Computed values

When CaZrBi (space group P4/nmm) is calculated with r2SCAN+rVV10, the modulus of rigidity is 36 GPa and the Young modulus is 89 GPa.
We ran r²SCAN on the (1 3 2) surface plane of Ga₅As₃Te₃ (space group Pmm2) (remark: on the Te side of (132), C next to Ga, H to As) and found that its energy barrier for dissociating gaseous CH₄ on the surface (r²SCAN) is 1.468 eV, its ΔE‡_diss(CH₄*, r²SCAN) is 1.53 eV and its TS energy for CH₄ bond scission calculated with the r2SCAN meta-GGA is 1.47 eV.
When Ni₅Rh₆ (space group P1̄) is calculated with r2SCAN+rVV10, the mean atomic volume is 12 Å³/atom.
When cubic Sc₂O₃ (space group Ia3̄) is calculated with r²SCAN, the bulk modulus B is 182 GPa. Experimentally, it has a bulk modulus of 189 GPa (powder, equation of state).